Simulation summary

orthorhombic TaNb2Cr2Mo (Cmmm, #65), +2.4% (010) biaxial strain
functional: HSE06 hybrid DFT
atomic volume: 15.7 Å3/atom

tetragonal Na2LiOCl (P4/mmm, #123)
functional: GGA-PBEsol
remark: doubtful
harmonic mean of the directional hole effective masses: 2.808 mₑ

tetragonal CuCd2AlS4 (I-4, #82)
functional: TASK
average electron effective mass: 0.25 mₑ

tetragonal CaRhSn (P4/nmm, #129)
functional: r²SCAN+D3(BJ)-ATM
atomic volume: 22.9 Å3/atom

monoclinic Bi4As2Se3S (Cm, #8)
functional: vdW-DF-cx
remark: doubtful: it includes the strain energy of another functional's geometry
formation enthalpy: -0.24 eV atom⁻¹

orthorhombic ZnCd4S2Se3 (Imm2, #44)
functional: HSE06 hybrid DFT
theoretical Eg^dir: 1.759 eV

tetragonal BaCuAlSi2 (I-4m2, #119), [001] axis strained uniaxially by +0.8%
functional: SevenNet-l3i5 (machine-learned potential)
strain energy: 0.237 meV per atom
uniaxial stress σ (positive in tension): 0.468 GPa

orthorhombic AgNi3Al4 (Cmmm, #65)
functional: PBEsol+DMFT
maximum long-time d-shell magnetic moment in the paramagnetic phase: 0.041 μB
largest instantaneous d-shell moment m_inst: 0.931 μB
effective mass enhancement: 1.117

BaSrSn2S6 (Amm2)
functional: HSE06 hybrid DFT
theoretical Eg^dir: 0.935 eV

rhombohedral VO3 (R-3m, #166)
functional: MS-PBEl
mean density of states in a window of roughly ±0.4 eV centred on EF: 0.571 states/eV per atom
maximum site-projected spin moment: 0.000 μB

tetragonal Sc6GaN7 (I4/mmm, #139)
functional: r2SCAN meta-GGA
formation enthalpy: -1.88 eV atom⁻¹

trigonal TiSnPtSe6 (P312, #149), external pressure of 6 GPa
functional: rVV10
wavenumber of the lowest-lying optical phonon at the Brillouin zone centre (negative if imaginary): -50.73 cm^-1

monoclinic Be2Hg4Te5Se (Cm, #8)
functional: HSE06 hybrid DFT
theoretical electronic band gap: 0.92 eV

monoclinic BaAu2Bi2 (P21/m, #11), using the BaAu2Sb2 cell parameters
functional: r2SCAN meta-GGA
remark: without LO-TO splitting
ω_max(Γ): 144 cm^-1

D03 Fe3Ge, [111] axis strained uniaxially by -2.4%
functional: PBEsol+SOC
mean density of states in a window of roughly ±0.2 eV centred on EF: 0.856 states/eV per atom
maximum site-projected spin moment: 2.543 μB
max. abs. orbital moment on a single atom: 0.050 μB
experiment: unstrained Fe3Ge (Pm-3m): ordered moment = 2.2 μB (for Fe, magnetization and Mossbauer spectroscopy)

tetragonal HfScInAl (I4/mmm, #139)
functional: GGA-PBEsol
bulk modulus: 94 GPa

CsCl-type RhIn (Pm-3m, #221), +1.6% (110) biaxial strain, out-of-plane dimension fixed
functional: r2SCAN meta-GGA
mean density of states in a window of roughly ±0.2 eV centred on EF: 0.593 states/eV per atom
mean magnitude of the group velocity on the Fermi surface: 4.112 10⁵ m/s
strain energy: 9.500 meV per atom
mean in-plane normal stress in the tension-positive convention: 5.483 GPa

NaLiNb2S4 (P-3m1)
functional: DFT-LDA
wavenumber of the lowest-lying optical phonon at the Brillouin zone centre (negative if imaginary): 59.74 cm^-1
relative permittivity εr (electronic contribution, averaged over directions): 11.44
isotropically averaged refractive index n(λ → ∞): 3.382

trigonal Sn2CGe (P3m1, #156)
functional: HSE06 hybrid DFT
theoretical electronic band gap: 0.00 eV

tetragonal YNiHgSi2 (I-4m2, #119)
functional: SOGGA
formation enthalpy: -0.53 eV atom⁻¹

tetragonal WRu4Al3 (P4/mmm, #123)
functional: PET-OMat-S (machine-learned potential)
atomic volume: 13.9 Å3/atom

cubic Li12SbAs3 (Pm-3m, #221)
functional: PET-OMat-S+D3(BJ) (machine-learned potential)
atomic volume: 13.8 Å3/atom

orthorhombic FrK3Cl4 (Cmmm, #65)
functional: rMGGAC
theoretical electronic band gap: 5.97 eV

Mn2CoGa (F-43m), +2.4% biaxial strain in the (111) plane
functional: MS-PBEl
atomic volume: 13.2 Å3/atom